At the DFT (PBEsol) level, TaNb3Co4 (I4mm) shows an average volume per atom of 13.9 Å³/atom.

According to PET-MAD-S 1.6 (machine-learned potential), SiSe₂ (silicon diselenide) (I4̄2d, No. 122) has an average volume per atom of 26.1 Å³/atom. In experiments on SiSe2 (Ibam), the volume is 28.25 Å³/atom (diffraction).

According to PET-OMat-S (machine-learned potential), TiFe₂Ga (P4/mmm, No. 123) has an average volume per atom of 12.5 Å³/atom. When TiFe2Ga (Fm-3m) is measured, the volume is 12.54 Å³/atom (diffraction).

According to SevenNet-l3i5 (machine-learned potential), ScAu (Pmma, No. 51) has an average volume per atom of 19.9 Å³/atom. In the lab, ScAu (Pm-3m) shows a volume of 19.14 Å³/atom (diffraction).

At the r²SCAN+rVV10 level, LiCoIrSi (F4̄3m, No. 216) ((1+1) SL) shows an average volume per atom of 11.0 Å³/atom.

According to rVV10, LuTaS₄ (P2/m, No. 10) has an average volume per atom of 22.6 Å³/atom.

According to HSE06+D3, CdI2-type silicon disulfide (P3̄m1, No. 164) has an average volume per atom of 18.3 Å³/atom. When SiS2 (I-42d) is measured, the volume is 21.34 Å³/atom (diffraction).

According to SG4, MgGeSb₂ (I4̄2d, No. 122) has an average volume per atom of 30.9 Å³/atom.

According to PET-OMat-S (machine-learned potential), Zr₄RuRh₃ (Amm2, No. 38) has an average volume per atom of 18.2 Å³/atom.

According to hybrid DFT (HSE06), Ag2ZnCdInGa (Pm) (1 + 1 superlattice) has an average volume per atom of 19.5 Å³/atom.

At the hybrid DFT (HSE06) level, KRbCu₂C₄ (P4/mmm, No. 123) ((2+2) SL) shows an average volume per atom of 24.5 Å³/atom.

At the r²SCAN+rVV10 level, GeIBr (P3m1) (3 + 3 superlattice) shows an average volume per atom of 32.3 Å³/atom.

At the DFT (r2SCAN) level, Sc₂Ir₄SnGe (P4/nmm, No. 129) ((2+2) SL) shows an average volume per atom of 15.8 Å³/atom.

At the PET-MAD-S 1.6 (machine-learned potential) level, HfTiZr2Ta4Ge4 (P4mm) (1 + 1 superlattice) shows an average volume per atom of 18.2 Å³/atom.

At the DFT (r2SCAN) level, TiTaV2Ge2 (P4mm) shows an average volume per atom of 15.1 Å³/atom.

At the DFT (PBEsol) level, FeNiPd₃Au (Pmma, No. 51) ((2+2) SL) shows an average volume per atom of 13.9 Å³/atom.